Simulation summary

Calculations on triclinic FeMoO₄ (ferrous molybdate) [P-1, triclinic] with r²SCAN+U yield an average volume per atom of 11.2 A^3/atom. Calculations on orthorhombic CsCuO [Cmcm, orthorhombic] with DFT (PBE) yield a magnetic moment per atom of 0.00 Bohr magnetons per atom. With r²SCAN+rVV10, we obtain for tetragonal CoCl₂ (cobaltous chloride) [I4₁/amd, tetragonal] an average volume per atom of 20.4 A^3/atom. Measurements on CoCl2 (R-3m) find a volume of 21.09 Å³/atom (diffraction). Calculations on orthorhombic CrCs₂Li₂Se₄ [Ibam, orthorhombic] with r²SCAN+rVV10 yield an average volume per atom of 28.2 A^3/atom. With r²SCAN+DMFT on the frontier bands at 600 K, paramagnetic, we obtain for tetragonal VMoO₅ (vanadyl molybdate) [P4/nmm, tetragonal] (bands: r2scan, kelvin: 600) a paramagnetic DMFT energy gap in a low-energy model of the frontier bands of 1.9 eV and a single-axis long-lived local moment of the paramagnetic phase with the frontier bands treated in DMFT of 1 μ_B. Measurements on VMoO5 (P4/n) find an optical gap of 0.9 eV (direct allowed plot, lower of two edges, photoacoustic spectroscopy). With DFT (r2SCAN), we obtain for Ca3La3Lu3Ir [P63/mmc] a max. atomic moment of 0.37 μ_B, a μ_0M_s of 0.00 T, a magnitude of the spin polarization at the Fermi level of 0.0 % and an energy change from FM to the most stable non-FM ordering of -5 meV per magnetic atom. Calculations on orthorhombic Eu₂O₅Sc₂ [Ima2, orthorhombic] with DFT (r2SCAN) yield a max. atomic moment of 6.67 μ_B, a μ_0M_s of 1.24 T and an energy change from FM to the most stable non-FM ordering of 1 meV per magnetic atom. Calculations on orthorhombic BrClMn [P2₁2₁2₁, orthorhombic] with r²SCAN+U+rVV10 yield a ρ_calc of 3.88 g/cm³ and a ΔE vs. competing phases of 31 meV per atom. Calculations on hexagonal N₅Ta₄Ti [P6₃/mmc, hexagonal] with DFT (r2SCAN) (remark: the magnetic order is undecided) yield a magnetic moment per atom of 0.09 Bohr magnetons per atom. With hybrid DFT (HSE06), we obtain for LiH3F3(PF6) [R3] a theoretical band-gap energy of 9.97 eV. With r²SCAN+U, we obtain for tetragonal BF₅Fe [P4/n, tetragonal] a ΔEf of -2.86 eV per atom. With r²SCAN+rVV10, we obtain for K2TlSb [Fm-3m] an average volume per atom of 34.2 A^3/atom. Calculations on monoclinic Li₂C₂O₄ (dilithium oxalate) [P2₁/c, monoclinic] with hybrid DFT (HSE06) yield a ΔEf of -1.65 eV per atom. Experiment gives Li2C2O4 (P21/c) a formation enthalpy of -1375 kJ/mol (powder, 298.15 K, solution calorimetry). With r²SCAN+U, we obtain for hexagonal ClHMnO [P6₃mc, hexagonal] a ρ_calc of 3.22 g/cm³ and a ΔE vs. competing phases of -37 meV per atom. With hybrid DFT (HSE06), we obtain for cubic Mg₂S₄Si [Fd-3m, cubic] a theoretical Eg^dir of 2.24 eV. With hybrid DFT (HSE06), we obtain for WS2 [R-3m] a theoretical band-gap energy of 1.79 eV. When WS2 (phase not stated) is measured, the band gap is 1.4 eV (indirect, multilayer). Calculations on orthorhombic Co₃FeO₄ [I222, orthorhombic] (element: Fe) with r²SCAN, calibrated yield a Mössbauer isomer shift (IS) of iron-57 of 0.79 mm/s. With DFT (r2SCAN), we obtain for trigonal BiGaIrO₆ [P312, trigonal] an average volume per atom of 12.5 A^3/atom. With DFT (r2SCAN), we obtain for rhombohedral BiRb₂S₄Y [R-3m, rhombohedral] a r2SCAN-calculated ε_inf of 5.64. Calculations on monoclinic HgNa₂S₂ [C2/m, monoclinic] with DFT (r2SCAN) yield a ρ_calc of 4.11 g/cm³, a ΔE vs. competing phases of 22 meV per atom and a cohesive energy of the solid of 2.61 eV per atom. Calculations on orthorhombic GeO₃SeSr₂ [Cmc2₁, orthorhombic] with r²SCAN+rVV10 yield a magnetic moment per atom of 0.00 Bohr magnetons per atom. With hybrid DFT (HSE06), we obtain for Ni(CN)2 [C2/m] a theoretical Eg^dir of 3.40 eV. In the lab, Ni(CN)2 (I41/amd) shows a band gap of 2.0 eV (powder, diffuse reflectance edge). With DFT (r2SCAN), we obtain for monoclinic Cu₃KSe₂ [C2/m, monoclinic] a ΔEf of -0.52 eV per atom. With DFT (PBE), we obtain for orthorhombic FeMoSi [Cmcm, orthorhombic] a magnetic moment per atom of 0.40 Bohr magnetons per atom. Calculations on Hf(AsO4)Cl [P4/n] with DFT (r2SCAN) yield a ρ_calc of 5.02 g/cm³, a ΔE vs. competing phases of 33 meV per atom and a cohesive energy of the solid of 5.37 eV per atom. Calculations on tetragonal Bi₂ILuO₄ [P4/mmm, tetragonal] with hybrid DFT (HSE06) yield a magnetic moment per atom of 0.00 Bohr magnetons per atom. Calculations on PbFeBr4 [C2/m] with r²SCAN+U+rVV10 yield a theoretical Eg^dir of 3.04 eV. With r²SCAN+U, we obtain for KMoF4 [P21/c] an average volume per atom of 16.3 A^3/atom. With r²SCAN+rVV10, we obtain for Tl3SbTeSe2 [P212121] a magnetic moment per atom of 0.00 Bohr magnetons per atom. With DD-r²SCANH with spin-orbit coupling, we obtain for trigonal F₆HgLuNa [P3, trigonal] an offset of the lowest direct gap above the band gap computed with DD-r²SCANH of 0.23 eV. With r²SCAN+rVV10, we obtain for monoclinic C₂CdN₂Ni [Cm, monoclinic] (remark: the magnetic order is undecided) a max. atomic moment of 0.35 μ_B, a μ_0M_s of 0.04 T, a magnitude of the spin polarization at the Fermi level of 12 % and an energy change from FM to the most stable non-FM ordering of 2 meV per magnetic atom. Calculations on triclinic BNaO₅Te [P-1, triclinic] with DFT (r2SCAN) yield a magnetic moment per atom of 0.00 Bohr magnetons per atom.